Simulation summary

Sb2SeS2, two-dimensional crystal, in-plane ε_xx = ε_yy = -1.5% | HSE06@PBE | calculated band gap 1.66 eV
Ag6CaGe2 (P4/mmm, #123), biaxially strained by +1% in the (001) plane | HSE12s | calculated band gap 0.00 eV
chalcopyrite GaCuS2 | DFT-HSE06 | calculated band gap 2.20 eV; vs measured: band gap 2.43 eV
B1 NbC | BLYP | calculated band gap 0.00 eV; vs measured: band gap 0 eV (a metal, no gap)
Zn3SeTe2 (C222, #21) | PBE0 | calculated band gap 1.78 eV
Al6GaSb4As3 (R3m, #160) | DFT-r2SCAN | calculated band gap 0.68 eV
AuNb8 (I4/mmm, #139), biaxially strained by +2% in the (001) plane | DFT-PBEsol | calculated band gap 0.00 eV
WSCl4 (P-1, #2) | HSE12s | calculated band gap 2.77 eV
SbAgSe2 (R-3m, #166) | DFT-PBEsol | calculated band gap 0.00 eV; vs measured: SbAgSe2 (Fm-3m): band gap 0.58 eV (298 K)
Au3Mn2 (I4/mmm, #139) | optB88-vdW | calculated band gap 0.00 eV
Rb2KAu3Bi2 (R-3m), +3% shear strain between [0001] and [11-20] | TPSSh | calculated band gap 1.45 eV
Ni3Co4Pt (Pmm2, #25), biaxially strained by +2% in the (010) plane | HISS | calculated band gap 0.00 eV
CdZnRu4Y6 (P4/mmm, #123), -2.25% strain along [001], no Poisson relaxation | DFT-r2SCAN | calculated band gap 0.00 eV
SnGeSeTe3 (Cmc21, #36) | HSE06+D3(BJ) | calculated band gap 0.00 eV
Ta2Co3NiSi6 (R3m), at 9 GPa | DFT-r2SCAN | calculated band gap 0.00 eV
alpha-PbO2-type GeO2 (Pbcn, #60), (010) biaxial strain, ε_∥ = -3%, ε_⊥ = 0 | DFT (LDA) | calculated band gap 2.47 eV; vs measured: unstrained GeO2 (rutile, P42/mnm): band gap 4.6 eV